Simulation summary

Compound & Space group & Case & Method & Remark & Highest zone-center phonon [cm⁻¹] & lab value \\
\hline
ordered Ta$_{0.5}$Nb$_{0.5}$PO$_5$ & Pm, no. 6 & - & PET-OMat-S+D3(BJ) (machine-learned potential) & without LO-TO splitting & 1054 & - \\
RuB2 & Pmmn & - & GGA-PBEsol & without LO-TO splitting & 832 & - \\
1T-SnSe2 & P-3m1 & -1% biaxial strain in the (0001) plane & vdW-DF & without LO-TO splitting & 227 & - \\
wurtzite InP & P63mc & - & GGA-PBE & without LO-TO splitting & 314 & InP (zincblende, F-43m): highest zone-centre phonon 308.2 cm⁻¹ (4.2 K, quoted from earlier work) \\
Ga2Al3As5 & I-4m2 & - & GGA-PBE & without LO-TO splitting & 376 & - \\
titanium orthosilicate (TiSiO$_4$) & I4$_1$md, no. 109 & on the lattice of GeSiO4 & GGA-PBE & without LO-TO splitting & 908 & - \\
gallium(II) sulfide (GaS) & R$\bar{3}$m, no. 166 & +2.4% biaxial strain in the (0001) plane & PBE+D3(BJ) & without LO-TO splitting & 351 & GaS (3R rhombohedral R-3m): highest zone-centre phonon 362 cm⁻¹ (film, Raman) \\
PbZn$_4$Se$_3$Te$_2$ & R3m, no. 160 & - & SevenNet-l3i5 (machine-learned potential) & without LO-TO splitting & 197 & - \\
CuAu-ordered In$_{0.5}$Ga$_{0.5}$Sb & - & +5.4% shear strain between [110] and [001] & GGA-PBEsol & without LO-TO splitting & 206 & - \\
rock-salt hafnium nitride & Fm$\bar{3}$m, no. 225 & - & RPBE & without LO-TO splitting & 459 & - \\
zirconia (ZrO$_2$) & P4$_2$/nmc, no. 137 & +2.4% uniaxial strain along [001], other dimensions held & rigid-ion Morse (force field) & doubtful: this method may have relaxed the cell to another structure than the given one; without LO-TO splitting & 708 & unstrained ZrO2 (tetragonal, P42/nmc): highest zone-centre phonon 648 cm⁻¹ (powder, Raman spectroscopy) \\
rock-salt gallium nitride & - & - & GGA-PBE & without LO-TO splitting & 210 & GaN (F-43m): highest zone-centre phonon 552 cm⁻¹ \\
tetragonal BaTiO3 & P4mm & +2% biaxial strain in the (110) plane & MACE-MPA-0+D3(BJ) (machine-learned potential) & without LO-TO splitting & 550 & unstrained BaTiO3 (P4mm): highest zone-centre phonon 515 cm⁻¹ (single crystal, Raman) \\
ordered Si$_{0.75}$Sn$_{0.25}$ & Cm, no. 8 & on the lattice of Ga3Sn & GGA-PBEsol & without LO-TO splitting & 312 & - \\
LiMgPdHg & F-43m & - & PET-OMat-S (machine-learned potential) & without LO-TO splitting & 322 & - \\
Al$_2$MnAg & P4/mmm, no. 123 & - & GGA-PBE & without LO-TO splitting & 313 & - \\
NiCuAl2 & P4/mmm & - & PET-OMat-S (machine-learned potential) & without LO-TO splitting & 346 & - \\
dhcp aluminum & - & +3% biaxial strain in the (0001) plane, other dimensions held & MEAM (force field) & without LO-TO splitting & 284 & - \\
barium iodide (BaI$_2$) & Pnma, no. 62 & - & GGA-PBEsol & without LO-TO splitting & 109 & - \\
TlAuP$_2$ & R3m, no. 160 & - & GGA-PBEsol & without LO-TO splitting & 287 & - \\
germanium monosulfide (GeS) & R3m, no. 160 & -1% biaxial strain in the (0001) plane & rev-vdW-DF2 & without LO-TO splitting & 206 & - \\
VNb2TaO8 & Cmm2 & - & PET-OMat-S (machine-learned potential) & without LO-TO splitting & 711 & - \\
CdHgZnTe$_3$ & P3m1, no. 156 & -2.4% biaxial strain in the (0001) plane & GGA-PBEsol & without LO-TO splitting & 182 & - \\
B2 MnPd & Pm$\bar{3}$m, no. 221 & - & GGA-PBE & not the ground state; without LO-TO splitting & 197 & - \\
CdZn4O5 & Imm2 & - & MACE-MPA-0 (machine-learned potential) & without LO-TO splitting & 511 & - \\
In$_3$Bi & Fm$\bar{3}$m, no. 225 & - & PET-OMat-S (machine-learned potential) & without LO-TO splitting & 75 & - \\
tantalum pentoxide (Ta$_2$O$_5$) & Cmmm, no. 65 & -1% uniaxial strain along [010] & DFT-LDA & without LO-TO splitting & 909 & - \\
AlB2-type hafnium diboride & P6/mmm, no. 191 & at 16 GPa & GGA-PBE & without LO-TO splitting & 868 & - \\
MoAg & Pm$\bar{3}$m, no. 221 & - & DFT-LDA & without LO-TO splitting & 180 & - \\
Mg2HgZnO4 & P4mm & - & MACE-MPA-0 (machine-learned potential) & without LO-TO splitting & 524 & - \\
ordered AlP$_{0.4}$As$_{0.4}$Sb$_{0.2}$ & R3m, no. 160 & - & SevenNet-0 (machine-learned potential) & without LO-TO splitting & 398 & - \\
CsCl-type LaZn & Pm$\bar{3}$m, no. 221 & - & GGA-PBE & without LO-TO splitting & 113 & - \\